compound	space group	case	functional	atomic volume [Å3/atom]	experimental value
Hg2InAlI4	No. 1	(001) biaxial strain, ε = +1.5%	HSE06	45.2	-
Sr4ZnCdAs4	Cm	-	r2SCAN	28.2	-
Sc3RhIn2	No. 123	-	PBEsol	19.8	-
stannite copper zinc tin sulfide	-	uniaxial strain ε = +1.5% along [100]	PBEsol	19.5	unstrained Cu2ZnSnS4 (I-4): volume = 20.02 Å³/atom (293 K, diffraction)
VNbWC3	I4mm	+1% uniaxial strain along [100]	r2SCAN	10.3	-
Ca2PdNiZn	Imm2	at 5 GPa	r2SCAN	18.8	-
Mg3CdTeS3	No. 160	uniaxial strain ε = +0.5% along [11-20]	SCAN+rVV10	25.3	-
Mg2PbS3	No. 164	(0001) biaxial strain, ε = +2%	r2SCAN	21.0	-
Zn2Sn	No. 225	-	MS-B86bl	21.6	-
ZnGaAlS2O2	No. 5	(001) biaxial strain, ε = +2%	PBEsol	16.7	-
GST-124 (GeSb2Te4)	No. 160	(0001) biaxial strain, ε = +1%	r2SCAN+rVV10	31.9	-
ZrCo2P2	No. 139	-	SOGGA	12.3	-
Ba2Sr2InGa3Al4	No. 107	-	r2SCAN	27.4	-
MgAg2SiSe4	No. 31	-	PET-OMAD-S (machine-learned potential)	24.4	-
KLiHgTe2	No. 119	-	PET-OMAD-S (machine-learned potential)	29.9	-
Sc4SnN2Se	No. 187	-	LDA	15.4	-
NiPtPd8Bi2	No. 12	3 GPa	PET-MAD-S 1.6 (machine-learned potential)	15.8	-
thortveitite-type scandium pyrosilicate	-	-	SCAN+rVV10	11.5	volume = 11.47 Å³/atom (diffraction)
dibarium germanate (Ba2GeO4)	No. 139	-	r2SCAN	14.9	-
L12-ordered Au3Cu	-	(110) biaxial strain, ε = +2%	HSE06	16.6	unstrained Au3Cu (Pm-3m): volume = 15.76 Å³/atom (diffraction)
Ag3Sb	No. 59	(010) biaxial strain, ε = +2.25%	PET-OMat-S (machine-learned potential)	20.2	unstrained Ag3Sb (Pmmn): volume = 19.03 Å³/atom (diffraction)
Ag2Cu3Al3	No. 155	-	LDA	13.8	-
TeSe2	C2/m	+2% uniaxial strain along [001]	r2SCAN+D3(BJ)	28.0	-
MgRh5	No. 155	3 GPa	HSE06	13.6	-